Simulation summary

r2SCAN+rVV10 gives TiNbAl$_2$ [P4/mmm, No. 123] a density of states within about 0.2 eV of the Fermi level of 0.587 states/eV per atom. In experiments on BaSi2 (Pnma), the longitudinal speed of sound is 4.1 km/s (measured sound velocity) and the Debye temperature is 260 K. PET-OMat-S (machine-learned potential) gives BaSi2 [P4332] a longitudinal speed of sound in a polycrystal of 4.426 km/s, a transverse speed of sound in a polycrystal of 2.353 km/s and an elastic Debye temperature of 264.6 K. PET-OMAD-S (machine-learned potential) predicts that Pd$_5$Hg [P3m1, No. 156] has a formation energy of 0.00 eV per atom. HSE06 hybrid DFT predicts that LiNa$_2$SbI$_6$ [P4/m, No. 83] has a computed smallest direct gap of 0.474 eV. PET-OMat-S (machine-learned potential) gives ZrC [P6$_3$/mmc, No. 194] (started as P63/mmc) an energy relative to the rocksalt structure of 183.2 meV/atom. DFT (PBE) predicts that ordered Cd$_{0.8}$Zn$_{0.2}$S [Imm2, No. 44] has a volume of 24.7 Å³ per atom. PET-OMat-S (machine-learned potential) predicts that BaNbIr6Si4 [P6/mmm] has a volume of 16.7 Å³ per atom. PBEsol+SOC gives Al3PAs2 [Imm2] (-2% uniaxial strain along [010]) a computed band gap of 1.13 eV. PBE+U predicts that BaEu$_2$Rh$_4$Ge$_{16}$ [I4/mmm, No. 139] has a formation energy of -0.39 eV per atom. DFT (PBEsol) predicts that Mg$_5$ZnO$_6$ [Cmmm, No. 65] (-1% biaxial strain in the (001) plane) has a static dielectric constant of 11.4. PET-OMat-S (machine-learned potential) gives TaVSi$_4$ [C222, No. 21] a lowest optical phonon at the zone centre (negative if imaginary) of 88.77 cm⁻¹. PBE0 gives Pb$_5$S$_2$Se$_2$Te [I$\bar{4}$m2, No. 119] (remark: doubtful: the cell's symmetry or starting geometry may have kept it from a lower structure) a computed band gap of 1.51 eV. DFT (PBEsol) predicts that LaYAu$_2$Bi$_4$ [P4mm, No. 99] (-2% uniaxial strain along [100]) has a lattice constant c of 9.785 Å, a density of 11.66 g/cm³, a mean distance to the nearest neighbour of 3.092 Å, a shortest distance from Bi to its first shell of neighbours of 2.930 Å, a longest distance from Bi to its first shell of neighbours of 3.924 Å and a mean transverse strain of 0.754 %. DFT (PBE) predicts that CdZnSeTe [Pm] has a hole mass (harmonic mean over directions) of 0.181 m_e. DFT (PBE) gives pyrite-type HAlO$_2$ (+1.6% uniaxial strain along [001]) a mean electron effective mass of 0.37 electron masses. rev-vdW-DF2 gives GaB$_3$N$_4$ [Imm2, No. 44] (at 3 GPa) a volume of 9.7 Å³ per atom. When TmCu2In (Fm-3m) is measured, a = 6.511 Å (diffraction). DFT (PBEsol) predicts that TmCu2In [Fm-3m] has a lattice constant a of 6.528 Å, a density of 9.810 g/cm³ and a mean distance to the nearest neighbour of 2.827 Å. DFT (PBEsol) predicts that PtPb4 [Ccce] (on the lattice of PtSn4) has a density of states within about 0.2 eV of the Fermi level of 0.340 states/eV per atom. DFT (PBE) predicts that cristobalite-type BPO$_4$ [I$\bar{4}$, No. 82] (-1% uniaxial strain along [110]) has an energy relative to the unstrained cell of 0.517 meV/atom and a uniaxial stress, positive in tension of -0.981 GPa. revTPSS predicts that PtNiGeSi [P21/m] (+1.5% uniaxial strain along [010]) has a density of states within about 0.2 eV of the Fermi level of 0.367 states/eV per atom. WC gives In$_6$P$_5$As [C222, No. 21] a mean electron effective mass of 0.03 electron masses. DFT (PBEsol) gives HfNbTi$_2$O$_8$ [C222, No. 21] a formation energy of -3.13 eV per atom. DFT-LDA gives InBr [Cmcm, No. 63] (-2% uniaxial strain along [100]) an energy relative to the unstrained cell of 0.684 meV/atom and a uniaxial stress, positive in tension of -0.320 GPa. PET-OMat-S (machine-learned potential) predicts that AlNbC$_2$ [P3m1, No. 156] has a formation energy of 0.09 eV per atom. DFT (PBE) predicts that fluorite-type Al$_2$Cu (at 10 GPa) (remark: without LO-TO splitting) has a highest zone-center phonon frequency of 321 cm⁻¹. In experiments on unstrained BaTiO3 (perovskite, P4mm), the refractive index is 2.4. In experiments on unstrained BaTiO3 (tetragonal perovskite, P4mm), the electronic permittivity is 5.3 (single crystal, ellipsometry). In experiments on unstrained BaTiO3 (tetragonal, P4mm), the size of the birefringence is 0.055 (single crystal, at 589 nm, 298 K, optically negative, nc < na). PBE+U gives tetragonal BaTiO$_3$ [P4mm, No. 99] (on the lattice of PbTiO3) a mean electronic relative permittivity of 5.470, a long-wavelength refractive index (mean over directions) of 2.339 and a birefringence (extraordinary less ordinary index) of -0.125. DFT (PBEsol) predicts that ordered Sn$_{0.5}$Si$_{0.5}$O$_2$ [P2$_1$, No. 4] (+2.4% uniaxial strain along [100]) has a volume of 14.9 Å³ per atom. PET-OMat-S (machine-learned potential) predicts that LiAgFeTe$_2$ [C2/m, No. 12] (remark: not the ground state) has a formation energy of 0.02 eV per atom. DFT (PBEsol) predicts that Na$_2$SO$_4$-V (-1.5% biaxial strain in the (001) plane) has a computed band gap of 5.17 eV. DFT (PBE) predicts that TiRuIr$_2$O$_8$ [Cmm2, No. 35] (-1.6% uniaxial strain along [010]) has a longest distance from O to its first shell of neighbours of 2.029 Å and a mean transverse strain of 0.307 %. DFT (PBEsol) predicts that Ba3ZrTi2O9 [P4mm] (-1.2% uniaxial strain along [100]) has a computed smallest direct gap of 2.066 eV. B3LYP gives LaYO$_3$ [P3m1, No. 156] a computed smallest direct gap of 6.370 eV.